Simulation summary

CsRhTe2 in R-3m was studied in PET-MAD-S 1.6 (machine-learned potential), where its mean atomic volume equals 31.0 Å^3/atom.
Within PET-OMat-S (machine-learned potential), Pt2RbSe3 in R-3m is found to have a mean atomic volume of 28.3 Å^3/atom.
PbS3SeZn2 in Cm was studied in SCAN+rVV10, where its mean atomic volume equals 23.2 Å^3/atom.
Within r2SCAN, wurtzite ZnTe in P63mc is found to have a mean atomic volume of 28.6 Å^3/atom. Experiment gives it a volume of 27.59 Å³/atom (diffraction).
InPd5 in P-6m2 was studied in PET-MAD-S 1.6 (machine-learned potential), where its mean atomic volume equals 15.9 Å^3/atom.
NaSbTe2 in R-3m was studied in HSE06, where its mean atomic volume equals 31.5 Å^3/atom.
Al2CuTi in P4/mmm was studied in LDA, where its mean atomic volume equals 13.9 Å^3/atom.
Within PET-OMat-S (machine-learned potential), Li2PbGeSeS3 in Cm is found to have a mean atomic volume of 22.3 Å^3/atom.
AsCa2Rh3 in R-3m was studied in BLYP, where its mean atomic volume equals 19.0 Å^3/atom.
Within MACE-MPA-0 (machine-learned potential), ordered Sn0.6Si0.3Ge0.1 in R3m (+1% uniaxial strain along [11-20]) is found to have a mean atomic volume of 29.2 Å^3/atom.
AlCuTiZn in Pmmm was studied in optB88-vdW, where its mean atomic volume equals 14.6 Å^3/atom.
Within PBEsol, cubic Laves phase Co2Ti is found to have a mean atomic volume of 11.7 Å^3/atom. As measured, it has a volume of 12.55 Å³/atom (diffraction).